When a gold-for-silicon substitution in low cristobalite (silica) (12.5% Au-doped) is calculated with RS-DDH, the theoretical largest gap near EF is 3.502 eV, the theoretical HOMO-LUMO gap is 3.130 eV, the total spin moment per cell is 1 μ_B and the largest atomic spin magnetic moment is 0.336 μ_B. Experiment gives undoped SiO2 (hexagonal, P3121) a band gap of 8.9 eV (direct).

When a nanosheet of ZrHf2S4Se2 is calculated with HSE06, the theoretical largest gap near EF is 1.813 eV and the theoretical HOMO-LUMO gap is 1.813 eV.

When an yttrium-for-vanadium substitution in ilmenite-type VCuO3 (R-3, No. 148) (sublattice concentration 1/8) is calculated with r2SCAN, the theoretical largest gap near EF is 0.320 eV and the theoretical HOMO-LUMO gap is 0.000 eV.

We ran DD-r2SCANH on a neutral selenium antisite on the gallium site in GaIn3TeSe3 (Pmn2_1, No. 31) (periodic cell with 32 atoms) and found that its theoretical largest gap near EF is 1.248 eV, its theoretical HOMO-LUMO gap is 1.248 eV, its total spin moment per cell is 1 μ_B and its largest atomic spin magnetic moment is 0.442 μ_B.

When a neutral vacancy on the potassium sublattice (next to 4 Au and 2 I) in AuK5I4 (I4/mmm, No. 139) (periodic cell with 30 atoms) is calculated with PBEsol (remark: doubtful), the theoretical largest gap near EF is 2.529 eV.

We ran DD-RSH-CAM on H2NiC2N4 (Pnnm, No. 58) and found that its theoretical largest gap near EF is 5.821 eV, its theoretical HOMO-LUMO gap is 5.821 eV and its largest atomic spin magnetic moment is 1.829 μ_B.

We ran HSE06 on a ruthenium-for-silver substitution in Ag2GeS3 (Cm, No. 8) (sublattice concentration 1/12) and found that its theoretical largest gap near EF is 1.002 eV and its theoretical HOMO-LUMO gap is 0.000 eV. Measurements on undoped Ag2GeS3 (Cmc21) find a band gap of 2.04 eV (powder, UV-vis diffuse reflectance).

When a magnesium-for-zinc substitution in zinc-blende ZnS (F-43m, No. 216) (sublattice concentration 1/16) is calculated with HSE06, the theoretical largest gap near EF is 3.430 eV and the theoretical HOMO-LUMO gap is 3.430 eV. When undoped ZnS (sphalerite, F-43m) is measured, the band gap is 3.54 eV (298 K).

When a neutral Ge interstitial in PbGe2Br6 (R-3m) (36-atom cell) is calculated with GW (G₀W₀@PBEsol) (remark: doubtful), the theoretical largest gap near EF is 1.411 eV.

When a germanium-for-aluminum substitution (site 1 of 3) in Al3Ga4InSe8 (P3m1, No. 156) (sublattice concentration 1/12) is calculated with HISS (remark: doubtful), the theoretical largest gap near EF is 0.395 eV, the total spin moment per cell is 0.500 μ_B and the largest atomic spin magnetic moment is 0.103 μ_B.

We ran HSE06 on TiBaAs2O8 (P-3, No. 147) and found that its theoretical largest gap near EF is 4.612 eV and its theoretical HOMO-LUMO gap is 4.612 eV.

We ran mBEEF on a neutral tellurium interstitial in AlAgSiTe4 (I-4, No. 82) (periodic cell with 35 atoms) and found that its theoretical largest gap near EF is 1.258 eV and its theoretical HOMO-LUMO gap is 1.258 eV.

We ran HSE06+D3(BJ) on β-gallium(II) sulfide (P6_3/mmc, No. 194) and found that its theoretical largest gap near EF is 2.425 eV and its theoretical HOMO-LUMO gap is 2.425 eV. In experiments on it, the band gap is 2.5 eV.

We ran HSE06 on Sn substituting for Sc in thortveitite-type Sc2Ge2O7 (C2/m) (1 in 6) and found that its theoretical largest gap near EF is 2.859 eV, its theoretical HOMO-LUMO gap is 0.996 eV, its total spin moment per cell is 1 μ_B and its largest atomic spin magnetic moment is 0.248 μ_B.

When a neutral Ga vacancy (site 2 of 2) in Ga3Al4N7 (C2/m) (42-atom cell) is calculated with HSE06, the theoretical largest gap near EF is 3.211 eV, the theoretical HOMO-LUMO gap is 0.000 eV, the total spin moment per cell is 3 μ_B and the largest atomic spin magnetic moment is 0.303 μ_B.

When a bismuth-for-germanium substitution in Sr3GeO (Imma, No. 74) (sublattice concentration 1/8) is calculated with HSE06, the theoretical largest gap near EF is 0.572 eV and the theoretical HOMO-LUMO gap is 0.000 eV.

We ran vdW-DF2 on a neutral vacancy on the oxygen sublattice (site 3 of 5) in NbBi3O7 (C222_1, No. 20) (periodic cell with 44 atoms) and found that its theoretical largest gap near EF is 0.915 eV and its theoretical HOMO-LUMO gap is 0.693 eV.

When a neutral iron interstitial in FeNa4O3 (Cc, No. 9) (periodic cell with 48 atoms) is calculated with HSE06 (remark: doubtful), the theoretical largest gap near EF is 0.750 eV.

When Hg substituting for In (site 1 of 3) in Sc2In3GaN6 (P3m1) (1 in 9) is calculated with HSE12, the theoretical largest gap near EF is 1.858 eV, the theoretical HOMO-LUMO gap is 0.000 eV, the total spin moment per cell is 1 μ_B and the largest atomic spin magnetic moment is 0.163 μ_B.

We ran r2SCAN+D3(BJ) on In2Ag2SSe3 (C2, No. 5) and found that its theoretical largest gap near EF is 0.568 eV and its theoretical HOMO-LUMO gap is 0.568 eV.

We ran mBJ on Au substituting for Ag (site 3 of 3) in Ag3P11 (Cm) (1 in 6) and found that its theoretical largest gap near EF is 1.155 eV and its theoretical HOMO-LUMO gap is 1.155 eV.

When chalcopyrite copper aluminum disulfide is calculated with vdW-DF, the theoretical largest gap near EF is 2.267 eV and the theoretical HOMO-LUMO gap is 2.267 eV. As measured, CuAlS2 (I-42d) has a band gap of 3.49 eV (chalcopyrite, direct).

We ran PBEsol on a bromine-for-tellurium substitution (next to 3 Bi) in a sheet of BiSbSeTe2 (7.14% Br-doped) and found that its theoretical largest gap near EF is 0.602 eV and its theoretical HOMO-LUMO gap is 0.000 eV.

When Ge substituting for Ga (site 2 of 3) in In3Ga3PAs5 (Cm) (11.1% Ge) is calculated with HSE06, the theoretical largest gap near EF is 0.392 eV and the theoretical HOMO-LUMO gap is 0.000 eV.

When an arsenic-for-bismuth substitution in BiLiCs2Cl6 (Fm-3m, No. 225) (sublattice concentration 1/4) is calculated with HSE06, the theoretical largest gap near EF is 4.330 eV and the theoretical HOMO-LUMO gap is 4.330 eV.

When Cd3Zn3TeS3Se2 (Cm) is calculated with LDA, the theoretical largest gap near EF is 0.585 eV and the theoretical HOMO-LUMO gap is 0.585 eV.

When a thallium-for-tin substitution (3-fold site) in Sn3O4 (tritin tetroxide) (P2_1/c, No. 14) (sublattice concentration 1/12) is calculated with HSE06, the theoretical largest gap near EF is 2.006 eV and the theoretical HOMO-LUMO gap is 0.000 eV. Experiment gives Sn3O4 (P21/c) a band gap of 2.61 eV (nanostructure, diffuse reflectance).

When B substituting for P (site 2 of 2) in CdP2 (Pna21) (1 in 16) is calculated with r2SCAN, the theoretical largest gap near EF is 0.554 eV and the theoretical HOMO-LUMO gap is 0.554 eV. Measurements on undoped CdP2 (phase not stated) find a band gap of 1.93 eV (approximate).

We ran N12-SX on Sn4PtSe10 (P-3m1) and found that its theoretical largest gap near EF is 0.562 eV and its theoretical HOMO-LUMO gap is 0.562 eV.

When a neutral vacancy on the oxygen sublattice (site 3 of 8) in ordered Mg0.625Zn0.375O (Pm, No. 6) (periodic cell with 32 atoms) is calculated with DD-RSH-CAM, the theoretical largest gap near EF is 3.987 eV and the theoretical HOMO-LUMO gap is 3.987 eV.

When a neutral calcium interstitial in alpha-CaB2H8 (Fddd, No. 70) (periodic cell with 44 atoms) is calculated with HSE06, the theoretical largest gap near EF is 5.500 eV, the theoretical HOMO-LUMO gap is 0.000 eV, the total spin moment per cell is 0.000 μ_B and the largest atomic spin magnetic moment is 0.000 μ_B.

When a neutral In vacancy (4-fold site) in In2Ga4N5As (P3) (36-atom cell) is calculated with HSE06 (remark: doubtful), the theoretical largest gap near EF is 0.586 eV.